Calculated properties

- rock-salt LaSb: PBEsol compression modulus 57 GPa [expt.: bulk modulus 71.5 GPa (powder, high-pressure X-ray diffraction)]
- ordered Hf0.25Zr0.75N (I4/mmm, tetragonal): PBEsol compression modulus 274 GPa
- Ni3RhAl4 (Im-3m): PET-OMAD-S (machine-learned potential) compression modulus 166 GPa
- ordered Hf0.5Ti0.5N (P4/nmm, tetragonal): PBEsol compression modulus 276 GPa
- Al1 As2 B1 (R3m, rhombohedral), biaxial ε_∥ = +1.6%, (0001) plane: PBEsol compression modulus 82 GPa
- zinc-blende HfC: PBEsol compression modulus 164 GPa [expt.: HfC (Fm-3m): bulk modulus 242 GPa (room-temperature experiment of Brown et al. 1966)]
- rock-salt CaS (Fm-3m), at 4 GPa: PET-OMAD-S (machine-learned potential) compression modulus 77 GPa [expt.: CaS (Fm-3m) at ambient pressure: bulk modulus 64 GPa]
- ordered GaP0.75As0.25 (P-4m2, tetragonal): PBEsol compression modulus 81 GPa
- TaVN2 (P-6m2): MACE-MPA-0 (machine-learned potential) compression modulus 256 GPa
- C15 Au2Na: PET-OMAD-S (machine-learned potential) compression modulus 83 GPa
- ordered W0.5Mo0.5N (P3m1, trigonal): PBEsol compression modulus 301 GPa
- AuGa2 (Fm-3m): PBEsol compression modulus 87 GPa
- F6 In1 K2 Na1 (Fm-3m, cubic): PBEsol compression modulus 43 GPa
- Al2NP (P-4m2): PBEsol compression modulus 125 GPa
- Al3 Co1 (P4/mmm, tetragonal): PBE compression modulus 106 GPa
- ZnTe (F-43m): PBEsol compression modulus 51 GPa [expt.: bulk modulus 51 GPa]
- Ni3AgIn2 (P-6m2): MACE-MPA-0 (machine-learned potential) compression modulus 91 GPa
- Si-II: r2SCAN compression modulus 112 GPa [expt.: Si (Fd-3m): bulk modulus 99 GPa (experimental reference value)]
- NiWMoAl (F-43m): r2SCAN compression modulus 220 GPa
- Al2 As2 Ga1 Sb1 (I-4m2, tetragonal): PBEsol compression modulus 64 GPa
- cubic ReO3, external pressure of 10 GPa: PBEsol compression modulus 304 GPa [expt.: ReO3 (Pm-3m) at ambient pressure: bulk modulus 211 GPa (from measured elastic constants)]
- ordered AgAl0.5Ga0.5Te2 (I-4, tetragonal): PBEsol compression modulus 50 GPa
- ordered Ta1.5Nb0.5C (P3m1, trigonal): PET-OMat-S (machine-learned potential) compression modulus 226 GPa
- B1 MgTe: PET-OMAD-S (machine-learned potential) compression modulus 53 GPa
- ordered Zr0.25Ti0.75C (Pm-3m, cubic): PBEsol compression modulus 252 GPa
- B2 HfOs: rev-vdW-DF2 compression modulus 230 GPa
- matlockite-type BaFCl, external pressure of 6 GPa: PET-OMAD-S (machine-learned potential) compression modulus 74 GPa [expt.: BaFCl (P4/nmm) at ambient pressure: bulk modulus 44 GPa (single crystal, 298 K, ultrasonic pulse echo and Brillouin scattering)]
- Heusler ScPd2Al: PET-OMAD-S (machine-learned potential) compression modulus 133 GPa
- AgCuAl2 (P4/mmm): PET-OMat-S (machine-learned potential) compression modulus 92 GPa
- HfZrAlN3 (I4mm): PBEsol compression modulus 261 GPa
- Ge1 Ir1 Ru1 Ti1 (P4mm, tetragonal): MACE-MPA-0 (machine-learned potential) (remark: doubtful: the cell is unstable against strain in DFT) compression modulus 227 GPa
- Nb (Im-3m), at 3 GPa: PBE compression modulus 179 GPa [expt.: Nb (Im-3m) at ambient pressure: bulk modulus 170.2 GPa (300 K)]